Simulation summary

## trigonal InGeSe₃ [P3̄1m]
PBEsol, with HSE06's band energies results
μ(m*_DOS/m0)^(3/2) for electrons: 28 cm² V⁻¹ s⁻¹
electron mobility along the c axis of a tetragonal, trigonal or hexagonal crystal: 360 cm² V⁻¹ s⁻¹

## (311) sulvanite-type VCu₃Se₄ surface
r²SCAN results
remark: may be polar
surface energy: 0.61 J m-2

## monoclinic HfAgRbTe₃ [P2₁/m]
r²SCAN results
net magnetization: 0.00 μB/atom

## tetragonal Ir₄Fe [I4/m]
phonons alone in PBEsol, with the spins held in order, at 300 K results
electron mean free path due to electron-phonon scattering at 300 K: 4.0 nm
intrinsic (phonon-limited) resistivity ρ at 300 K: 28.49 μΩ·cm
experimental value: Ir4Fe (alloy, Fm-3m): resistivity = 21.2 μΩ cm (295 K, dc four-probe)

## trigonal Mg₂SrSb₂ [P3̄m1]
r²SCAN results
D_calc: 4.15 g/cc
energy relative to the most stable decomposition products: -119 meV/atom
cohesive energy (E_coh): 3.00 eV atom⁻¹
experimental value: density = 4.2 g/cm³ (Al2CaSi2 type, X-ray density)

## B2 BeRh
r²SCAN results
volume per atom: 10.6 Å³ per atom

## orthorhombic Cd₆Mg₅ [Cmmm]
r2SCAN, for the best-conducting or the mean polarisation results
first plasmon energy Ep (best-conducting or mean polarisation): 8.92 eV

## (103) tetragonal Pd₂SrAs₂ surface [I4/mmm]
GGA-PBEsol results
surface energy: 0.68 J m-2

## orthorhombic Pb₃SiO₈ [Immm]
r²SCAN results
D_calc: 8.67 g/cc
energy relative to the most stable decomposition products: 172 meV/atom
cohesive energy (E_coh): 4.26 eV atom⁻¹

## hexagonal BS [P6₃/mmc]
Boltzmann equation in r2SCAN+rVV10 results
Wigner coherence term as a fraction of the total lattice thermal conductivity at 300 K (r2SCAN, Boltzmann transport): 0.04 %
r2SCAN+vdW average phonon linewidth-to-frequency ratio at 300 K: 0.3 %
orientation-averaged phonon thermal conductivity at 300 K from r²SCAN Boltzmann transport calculations: 163.30 W m-1 K-1

## (011̄5) rhombohedral Sn₂CdAs₂ surface [R3̄m]
r2SCAN+rVV10 results
workfunction: 4.34 eV

## orthorhombic Sn₆CuY₂ [Cmmm]
Eliashberg theory (on r2SCAN's linear response, with PBEsol's spin-orbit correction) results
Sommerfeld constant from r2SCAN with any spin-orbit coupling correction included: 7.14 mJ/(mol K²)
r2SCAN superconducting critical temperature from the anisotropic Eliashberg equations with any spin–orbit coupling (SOC) correction applied: 0.0 K
dimensionless e-ph coupling constant: 0.31
isotropic Migdal–Eliashberg critical temperature: 0.0 K
λ × mean-squared phonon energy from r2SCAN (SOC correction included, if any): 55 meV²
logarithmic average phonon frequency ω_log in r2SCAN, including any spin-orbit correction: 11.6 meV